Simulation summary

ordered Cs0.5K1.5S0.5Se0.5 (R3m)
functional: PET-OMAD-S (machine-learned potential)
volume per atom: 37.6 Å3/atom

ordered InAs0.5P0.25Sb0.25 (I-4), +1% (001) biaxial strain
functional: DFT (PBEsol)
volume per atom: 29.2 Å3/atom

KYSe2 (R3m)
functional: r2SCAN meta-GGA
volume per atom: 29.3 Å3/atom

Ag2HgGeSe2Te2 (Fmm2)
functional: r2SCAN+D3(BJ)-ATM
volume per atom: 29.0 Å3/atom

ordered Sn0.5Si0.5O2 (Cmmm), under uniaxial strain of +1% in the [001] direction
functional: r2SCAN meta-GGA
volume per atom: 9.9 Å3/atom

Pd4CuAl3 (P4/mmm)
functional: vdW-DF2
volume per atom: 15.6 Å3/atom

TiRu5 (Cmmm)
functional: DFT (PBEsol)
volume per atom: 13.8 Å3/atom

sodium hydrosulfide (P2_1/m)
functional: optB88-vdW
volume per atom: 17.1 Å3/atom

ScNb2Mo (Immm)
functional: DFT (PBEsol)
volume per atom: 17.8 Å3/atom

Hg3In3As2PSe3 (Cm), +4.5% (010) biaxial strain
functional: PET-MAD-S 1.6 (machine-learned potential)
volume per atom: 30.0 Å3/atom

Cs2Al2As2S (C2/m), under 8 GPa pressure
functional: rMS-RPBEl
volume per atom: 25.4 Å3/atom

CdInBiTe (R3m)
functional: DFT-LDA
volume per atom: 35.1 Å3/atom

MnCoNi10 (C2/m)
functional: HSEsol
volume per atom: 10.8 Å3/atom

Ni5SiP (P4/mmm)
functional: BLYP
volume per atom: 11.9 Å3/atom

ordered SnS0.75Se0.25 (Pmmm)
functional: HISS+SOC
volume per atom: 25.0 Å3/atom

BaSrZnSeO6 (F-43m)
functional: sX-LDA
volume per atom: 11.4 Å3/atom

LaAuSi2 (R-3m)
functional: PET-OMAD-S (machine-learned potential)
remark: doubtful: it relaxed to a cell whose proportions differ from the given one's by over 8%
volume per atom: 20.2 Å3/atom

Hf2TiCN2 (Imm2)
functional: SevenNet-l3i5 (machine-learned potential)
volume per atom: 11.4 Å3/atom

HfAuAl (F-43m)
functional: PET-OMAD-S (machine-learned potential)
volume per atom: 20.1 Å3/atom

LuHCl (R-3m)
functional: HSE06+D3(BJ)
volume per atom: 16.5 Å3/atom

In5N4P (R3m), under uniaxial strain of -1.5% in the [0001] direction
functional: r2SCAN meta-GGA
volume per atom: 17.2 Å3/atom

TiTaGaC (P-3m1)
functional: HSE06 hybrid DFT
volume per atom: 13.8 Å3/atom

BaPbTe2 (R-3m)
functional: PET-OMAD-S (machine-learned potential)
volume per atom: 37.8 Å3/atom

Hf2TiPt9 (P-3m1)
functional: HISS
volume per atom: 15.5 Å3/atom

Ge2Si (P-3m1), +0.75% biaxial strain in the (0001) plane
functional: MS2
volume per atom: 22.1 Å3/atom

antimony sulfoiodide (P3m1)
functional: rev-vdW-DF2
volume per atom: 30.8 Å3/atom
expt.: SbSI (Pnma): volume = 29.73 Å³/atom (diffraction)

BaLaPd2P2 (C2/m)
functional: HISS
volume per atom: 22.6 Å3/atom

NaAlTe2 (R-3m)
functional: r2SCAN+D3(BJ)
volume per atom: 26.4 Å3/atom

zinc silicate-V
functional: PET-OMAD-S (machine-learned potential)
volume per atom: 9.9 Å3/atom
expt.: volume = 9.90 Å³/atom (diffraction)

LiAgGa2Te4 (I-42m)
functional: DFT-LDA
volume per atom: 28.3 Å3/atom

ordered K2NaP0.5As0.5 (P-6m2)
functional: r2SCAN meta-GGA
volume per atom: 31.3 Å3/atom

MgHg4SSe4 (R3m)
functional: DFT (PBEsol)
volume per atom: 27.6 Å3/atom